Compound & Space group & System & experiment & Functional & Computed lowest direct bandgap [eV] \\
\hline
cubic perovskite cesium lead trifluoride & - & - & - & DFT (LDA) & 2.553 \\
cubic perovskite MgAgF₃ & Pm-3m & - & - & HSE06@PBE & 4.764 \\
Cs2PbSnI6 & P4/m & at 2 GPa & CsPb0.5Sn0.5I3 (alloy, Pnma): band gap 1.34 eV (film, optical absorption) & HSE06@PBE & 0.584 \\
GeSiO₄ & Cmmm & +1.2% axial strain in the [001] direction & - & HSE06@PBE & 4.908 \\
Zr2S3Se & P3m1 & - & - & optB88-vdW & 0.981 \\
Ge2SnTiO6 & R3m & - & - & GW (G0W0@PBEsol) & 3.457 \\
SnGeSiN4 & Cm & +1% biaxial strain in the (001) plane & - & PBE+D3(BJ) & 1.170 \\
PtSe₂ (platinum(IV) selenide) & - & ultrathin sheet, +4.8% in-plane biaxial strain & - & hybrid DFT (HSE06) & 1.553 \\
SiGe & R-3m & (0001) plane strained biaxially by +1% & - & GW (G0W0@PBEsol) & 1.154 \\
WTe₂ (tungsten telluride) & - & ultrathin sheet & - & revPBE & 1.010 \\
TiZrHf₂O₈ & Pm & - & - & hybrid DFT (HSE06) & 4.710 \\
Ga₄ZnCdO₈ & F-43m & - & - & HSE06@PBE & 3.603 \\
Nb₂O₅ (niobia) & Cm & - & Nb2O5 (orthorhombic T-phase, Pbam): band gap 3.42 eV (powder, UV-vis spectroscopy) & HSE06@PBE & 4.642 \\
GeSi3 & P3m1 & +2% biaxial strain in the (10-10) plane & - & hybrid DFT (HSE06) & 1.162 \\
Si₂GeO₆ & C2 & (001) in-plane biaxial strain of +2.25%, no out-of-plane cell relaxation & - & DFT (PBEsol) & 4.623 \\
BaTiO₃ (barium titanium oxide) & Pm-3m & cell parameters taken from SrTiO₃ & unstrained BaTiO3 (Pm-3m): band gap 3.41 eV (thermal gap from high-temperature equilibrium conductivity (above 600 C), conductivity minimum vs PO2) & PBEsol0 & 4.014 \\